First-principles data

Crystal & Symmetry & System & Theory & Remark & Result & experiment \\
\hline
ZnGeN2 & P-6m2 & - & LDA+SOC & doubtful & density of states within about 0.2 eV of the Fermi level 0.339 states/eV per atom & - \\
PbSnP2 & R3m, no. 160 & (0001)-plane biaxial strain: +1.5% & PBE+D3(BJ) & - & lattice constant a 4.080 Å; lattice constant c 26.02 Å; density 5.152 g/cm³; mean distance to the nearest neighbour 2.572 Å; shortest distance from P to its first shell of neighbours 2.489 Å; longest distance from P to its first shell of neighbours 2.716 Å & - \\
Pb2HfNbO6 & Fm-3m & - & optB88-vdW & - & density of states within about 0.4 eV of the Fermi level 0.389 states/eV per atom & - \\
HfZr2NbO8 & R-3m & at 5 GPa & GGA-PBEsol & - & lattice constant a 3.534 Å; lattice constant c 34.59 Å; density 7.748 g/cm³; mean distance to the nearest neighbour 2.149 Å; shortest distance from Hf to its first shell of neighbours 2.160 Å; longest distance from Hf to its first shell of neighbours 2.162 Å & - \\
SrNbO3 & Pm-3m, no. 221 & at 10 GPa & GGA-PBEsol & - & density of states within about 0.2 eV of the Fermi level 0.218 states/eV per atom & - \\
Mg4STe3 & P-4m2, no. 115 & - & PET-MAD-S 1.6 (machine-learned potential) & - & formation energy -1.20 eV/atom & - \\
Ba2GaTaO6 & P4/mmm, no. 123 & - & GGA-PBEsol & - & formation energy -2.80 eV/atom & - \\
CdRhGe3 & I4mm & - & PBE+SOC & - & density of states within about 0.2 eV of the Fermi level 0.358 states/eV per atom & - \\
PtNi7Ge2Si6 & Pm, no. 6 & (010)-plane biaxial strain: +2.4% & GGA-PBEsol & - & longest distance from Si to its first shell of neighbours 2.750 Å; strain normal to the (010) plane -3.224 % & - \\
PbGe4S5 & I4/mmm, no. 139 & - & r²SCAN & - & volume 22.1 Å³/atom & - \\
CdPTe3 & C2/m & - & HSE06@PBE & - & calculated smallest direct gap 1.139 eV & - \\
MoSe2 & - & sheet, -1.5% biaxial strain in its plane & GGA-PBE & - & ionization potential 5.25 eV & - \\
SrHfS3 & P3m1 & - & PET-MAD-S 1.6 (machine-learned potential) & - & volume 23.5 Å³/atom & - \\
MgF2 & Pbcn, no. 60 & - & GGA-PBE & - & calculated band gap 7.04 eV & MgF2 (P42/mnm): band gap = 12.4 eV (reflectance) \\
GeAl2O4 & Fd-3m, no. 227 & - & GGA-PBEsol & - & electron effective mass 0.87 m_e & - \\
Al2SeS & Pmn21, no. 31 & - & mBJ & - & hole mass (harmonic mean over directions) 1.692 m_e & - \\
HfZr2TiN4 & Pmm2, no. 25 & - & GGA-PBE & - & formation energy -1.66 eV/atom & - \\
LiBiHfZrO6 & I-4, no. 82 & - & HSE06@PBE & - & calculated smallest direct gap 3.496 eV & - \\
NiPtCd2Al8 & P2/m & - & r²SCAN & - & calculated band gap 0.00 eV & - \\
WMo3N4 & Fmm2, no. 42 & - & PET-MAD-S 1.6 (machine-learned potential) & - & lowest optical phonon at the zone centre (negative if imaginary) 94.45 cm⁻¹ & - \\
Zr2SnMoTe8 & P2/m & - & SCAN & not the ground state & calculated band gap 0.00 eV & - \\
BiGaO3 & C2/m, no. 12 & - & GGA-PBE & - & lattice constant a 12.39 Å; lattice constant b 3.238 Å; lattice constant c 7.172 Å; density 7.839 g/cm³; mean distance to the nearest neighbour 2.052 Å; β of the conventional cell 105.9 ° & - \\
Ca2SnPCl3 & P4/mmm, no. 123 & cell parameters taken from Ca2SnPBr3 & PBEsol+D3(BJ) & doubtful: the k-mesh, or the interpolation on it, may be too coarse & density of states within about 0.2 eV of the Fermi level 0.097 states/eV per atom & - \\
GeBi3InTe7 & P3m1, no. 156 & at 1 GPa & r²SCAN+rVV10 & - & calculated band gap 0.26 eV & - \\
Li2SrGa2 & I4/mmm, no. 139 & (001)-plane biaxial strain: +2% & DFT-LDA & - & density of states within about 0.2 eV of the Fermi level 0.319 states/eV per atom & - \\
cubic perovskite CsCdF3 & Pm-3m & - & r²SCAN+D3(BJ) & doubtful & hole mass (harmonic mean over directions) 1.071 m_e & - \\
Zr4S5TeSe2 & Cm, no. 8 & - & PET-MAD-S 1.6 (machine-learned potential) & - & lowest optical phonon at the zone centre (negative if imaginary) 60.42 cm⁻¹ & - \\
YBCO (YBa2Cu3O7) & - & - & GGA-PBEsol & doubtful & density of states within about 0.4 eV of the Fermi level 0.384 states/eV per atom & - \\
TaSe2 & - & 2D sheet & PET-MAD-S 1.6 (machine-learned potential) & - & mean in-plane Young's modulus of the sheet 68.09 N/m & - \\
Cd5MgS3Se3 & P3m1, no. 156 & - & r²SCAN & - & volume 26.6 Å³/atom & - \\
Fe3MnPt3Ni & P2/m, no. 10 & - & GGA-PBEsol & - & density of states within about 0.2 eV of the Fermi level 0.761 states/eV per atom; spin polarisation near the Fermi level -28.20 %; largest spin moment on one atom 3.322 μB & - \\
AuSn8Sb & C222, no. 21 & (001)-plane biaxial strain: +0.75% & GGA-PBEsol & - & density of states within about 0.2 eV of the Fermi level 0.472 states/eV per atom; energy relative to the unstrained cell 0.942 meV/atom; mean in-plane stress, positive in tension 0.538 GPa & - \\